MnGa<sub>4</sub> (Im-3m), (001) in-plane biaxial strain of +3.6% by PBE -> DOS within ~0.4 eV of E<sub>F</sub> 0.360 states/eV per atom, maximum spin magnetic moment on a single atom 1.440 Bohr magnetons, total energy per atom referenced to zero strain 22.94 meV/atom, mean biaxial stress (tension positive) 5.558 GPa; vs experiment: MnGa4 (Im-3m): ordered moment = 0.8 μB (for Mn, at 1.5 K, by neutron powder diffraction, on a polycrystal)
Hf<sub>3</sub>VCN<sub>3</sub> (Amm2), ferromagnetic configuration by PBE -> DOS within ~0.4 eV of E<sub>F</sub> 0.363 states/eV per atom, spin polarization near the Fermi level 9.85 %, maximum spin magnetic moment on a single atom 0.941 Bohr magnetons
ordered TaWS<sub>2.5</sub>Se<sub>1.5</sub> (Pm) by PBE+D3(BJ) (remark: doubtful) -> DOS within ~0.4 eV of E<sub>F</sub> 0.439 states/eV per atom
TiMo<sub>3</sub>Ge<sub>8</sub> (Pm) by PBEsol -> DOS within ~0.4 eV of E<sub>F</sub> 0.365 states/eV per atom
ZrWSn<sub>2</sub>Se<sub>4</sub>S<sub>4</sub> (C2/m), (100) in-plane biaxial strain of -0.75% by r2SCAN (remark: doubtful: the average over energy may be far from the value at the Fermi level itself, and can even change the other way) -> DOS within ~0.4 eV of E<sub>F</sub> 0.397 states/eV per atom
ordered NbS<sub>0.75</sub>Te<sub>1.25</sub> (Pm) by rev-vdW-DF2 -> DOS within ~0.4 eV of E<sub>F</sub> 0.596 states/eV per atom
LiCo<sub>2</sub>O<sub>4</sub> (Imma) by r2SCAN (remark: not the ground state) -> DOS within ~0.4 eV of E<sub>F</sub> 0.275 states/eV per atom, spin polarization near the Fermi level -52.80 %, maximum spin magnetic moment on a single atom 2.773 Bohr magnetons
erlichmanite (osmium disulfide) by PBEsol (remark: doubtful) -> DOS within ~0.4 eV of E<sub>F</sub> 0.057 states/eV per atom
ordered Zr<sub>0.5</sub>Ti<sub>0.5</sub>N (P2/m), under uniaxial strain of +2.4% in the [001] direction, other dimensions fixed by PBEsol -> DOS within ~0.4 eV of E<sub>F</sub> 0.386 states/eV per atom, total energy per atom referenced to zero strain 8.803 meV/atom, σ (uniaxial, tension positive) 10.92 GPa
CaZrRh<sub>2</sub>In<sub>10</sub> (Pmmm) by WC -> DOS within ~0.4 eV of E<sub>F</sub> 0.422 states/eV per atom
thortveitite-type copper(II) pyroarsenate by PBE+D3(BJ) (remark: not the ground state) -> DOS within ~0.4 eV of E<sub>F</sub> 0.154 states/eV per atom, spin polarization near the Fermi level -7.78 %, maximum spin magnetic moment on a single atom 0.608 Bohr magnetons
PdMnSb (I-4m2) by SCAN (remark: not the ground state) -> DOS within ~0.4 eV of E<sub>F</sub> 0.383 states/eV per atom, maximum spin magnetic moment on a single atom 4.193 Bohr magnetons; vs experiment: PdMnSb (F-43m): ordered moment = 3.95 μB (for Mn, XMCD sum rules)